PBE run on simple cubic elemental antimony finished: volume = 30 Å³ per atom [experiment: volume 31.55 Å³/atom (diffraction)]
PET-OMAD-S (machine-learned potential) run on BiNb2SbS4 [P-3m1] finished: E_f = -0.9 eV atom⁻¹
r²SCAN run on germanous oxide, 2D sheet finished: theoretical energy gap = 2.6 eV
rigid-ion Morse (force field) run on 3R-ScCuO2 finished: volume = 13 Å³ per atom [experiment: volume 12.75 Å³/atom (diffraction)]
LDA run on galena (lead monosulfide) [Fm-3m, cubic] finished: G_H = 31.37 GPa, VRH-averaged elastic modulus E = 80.90 GPa, ν_H = 0.289 [experiment: shear modulus 34.3 GPa (treated as isotropic solid), Young's modulus 68.95 GPa (polycrystal, PECS sintered, resonant ultrasound spectroscopy), Poisson's ratio 0.276 (isotropic average of measured elastic constants)]
PBEsol run on RuIr3Sn4 [R3] finished: E_f = -0.1 eV atom⁻¹
PBE0@PBE run on SnBiSbTe4, 2D sheet, +3% in-plane biaxial strain finished: theoretical energy gap = 1.3 eV
PBE run on InAu7O4 [C2/m, monoclinic] finished: mass density = 11.18 g/cc, avg. NN distance r_NN = 2.094 Å, lattice parameter a = 7.116 Å, cell length b = 6.590 Å, c-axis lattice parameter = 9.979 Å, lattice angle β of the conventional cell = 98.62 deg
PBEsol run on ordered In0.25Al0.75N [P3m1, trigonal], (0001) plane strained biaxially by -1% finished: min. optical phonon freq. at Γ (imag. as negative) = 93.24 cm-1, orientationally averaged electronic relative permittivity ε_r,∞ = 5.366
SevenNet-0 (machine-learned potential) run on W2Co2CS [Pmn21, orthorhombic], +2% axial strain in the [010] direction finished: volume = 12 Å³ per atom
PBEsol run on tungsten(VI) sulfide [P6/mmm, hexagonal], pressure: 4 GPa finished: lattice parameter a = 8.872 Å, c-axis lattice parameter = 4.574 Å, mass density = 4.474 g/cc, avg. NN distance r_NN = 2.294 Å, minimum first-shell coordination distance d_min of S = 2.287 Å, maximum first-shell S–neighbour separation r_max = 2.301 Å
LDA run on Zn3In [Pm-3m, cubic] finished: min. optical phonon freq. at Γ (imag. as negative) = 65.24 cm-1
SevenNet-l3i5 (machine-learned potential) run on InGaN2 [P-4m2] finished: volume = 14 Å³ per atom
HSE06 run on Sc2Ge2Te5 [P-3m1, trigonal], (11-20) plane strained biaxially by +1% finished: theoretical energy gap = 1.1 eV
LDA run on cubic perovskite strontium tin oxide finished: G_H = 101.3 GPa, VRH-averaged elastic modulus E = 254.4 GPa, elastic stiffness constant C11 = 335.8 GPa, elastic stiffness constant C12 = 92.37 GPa, elastic stiffness constant C44 = 89.62 GPa
PBE run on SrFe2P2 [I4/mmm] finished: volume = 17 Å³ per atom
HSE06@PBE run on ordered ZnSe0.5Te0.5 [P-4m2, tetragonal], -1% axial strain in the [110] direction finished: theoretical min. direct gap = 1.671 eV [experiment: unstrained ZnSe0.5Te0.5 (alloy, F-43m): band gap 2.12 eV]
PBEsol run on Si4Ge2CSn [P3m1, trigonal], ordering with P3m1 symmetry, 8% of pairs unlike finished: N(E) within ~0.4 eV of E_F = 0.179 states/eV per atom, E_rel (reference: P3m1 ordering, 31% unlike pairs) = -54.19 meV/atom
r²SCAN+rVV10 run on ordered GeSe0.75Te0.25 [Pm, monoclinic] finished: minimum first-shell coordination distance d_min of Ge = 2.537 Å, maximum first-shell Ge–neighbour separation r_max = 2.774 Å
AM05 run on 2H-gallium(III) antimonide finished: volume = 29 Å³ per atom
PBE run on Dy2LaCo13Si2 [P6/mmm] finished: E_f = -0.2 eV atom⁻¹
PBEsol run on thortveitite-type indium pyrosilicate, pressure: 5 GPa (remark: doubtful) finished: harmonic average of the effective mass of holes over crystal directions = 1.916 m₀
HSE06 run on Zn2CdHgTe4 [Cm] finished: theoretical min. direct gap = 1.323 eV
LDA run on germanium finished: volume = 22 Å³ per atom [experiment: volume 22.63 Å³/atom (diffraction)]
r²SCAN run on KSbS2 [C2/c, monoclinic] finished: volume = 30 Å³ per atom
WC run on CaGaGeH [P3m1] finished: electron band mass = 0.21 m₀
PBEsol run on Ru5Cu2Al3 [P2/m, monoclinic], pressure: 15 GPa finished: N(E) within ~0.2 eV of E_F = 0.953 states/eV per atom
PET-OMat-S+D3(BJ) (machine-learned potential) run on In2BPAs2 [I-4m2] finished: volume = 22 Å³ per atom
PBEsol run on ordered CdS0.5Se0.25Te0.25 [R3m, rhombohedral], (0001) plane strained biaxially by -2% finished: strain component in the direction normal to (0001) = 1.808 %
PW91 run on Sc2Pt3Si2 [Pbam, orthorhombic], (010) plane strained biaxially by +1.5% finished: N(E) within ~0.4 eV of E_F = 0.266 states/eV per atom
r²SCAN run on ordered Hf0.25Zr0.75O2 [I-42m, tetragonal], pressure: 12 GPa finished: volume = 11 Å³ per atom
PBEsol run on SnSiGeO6 [P1, triclinic] finished: electron band mass = 0.46 m₀